[DFT-PBEsol] SrScCuSeTe₂ (Cmcm), neutral Cu_Se, supercell size: 36 atoms, reference: pure elements (remark: doubtful): formation energy = 3.81 eV
[DSH] PbN3Br (P21/m): computed band gap = 4.24 eV
[DFT-PBEsol] InAl3Ga2PAs5 (Cm): volume = 23.2 Å³ per atom
[WC] La₃Si₂N₃O₄ (I-4m2), neutral V_N (site 1 of 2), supercell size: 48 atoms, reference: pure elements (remark: doubtful: it includes the strain energy of another functional's geometry): formation energy = 3.53 eV
[DFT-r2SCAN] beta-PbO2 (P42/mnm), (110) surface, 14.1 Å film: mean distance to the nearest neighbour = 2.140 Å, distance between the film's outermost nuclei = 13.52 Å, shortest distance between two atoms = 2.104 Å
[DFT-HSE06] cristobalite-type germanium dioxide (P4₁2₁2), Pt_Ge, 1 out of 8: computed widest gap near the Fermi level = 1.985 eV, computed gap between filled and empty levels = 1.835 eV, net spin moment of the cell = 2 μB, largest spin moment on one atom = 0.821 μB [measured: undoped GeO2 (rutile, P42/mnm): band gap = 4.68 eV (10 K, optical absorption)]
[DFT-HSE06] ordered Cs₀.₅Rb₀.₅LaO₂ (P-6m2), (11-20) facet, 3.7 Å thick layer: ionization potential = 3.76 eV
[DFT-r2SCAN] Co3Cu3S8 (R-3m), Ni substituting for Cu (6-fold site), 1 in 6: density of states within about 0.4 eV of the Fermi level = 0.455 states/eV per atom
[HISS] HoSI (Pmmn): largest spin moment on one atom = 3.999 μB
[DFT-PBEsol] Pd2AsTe (P-6m2) (remark: doubtful): mean Fermi velocity = 5.865 10⁵ m/s
[DFT-r2SCAN] hexagonal zirconium monoxide: density of states within about 0.2 eV of the Fermi level = 0.029 states/eV per atom
[DFT-r2SCAN] Pd₂Ag₇ (P-31m): formation energy = -0.05 eV per atom